Computed values

- Pd in Fm-3m: r2SCAN volume 14.9 Å³/atom; vs experiment: volume 14.71 Å³/atom (diffraction)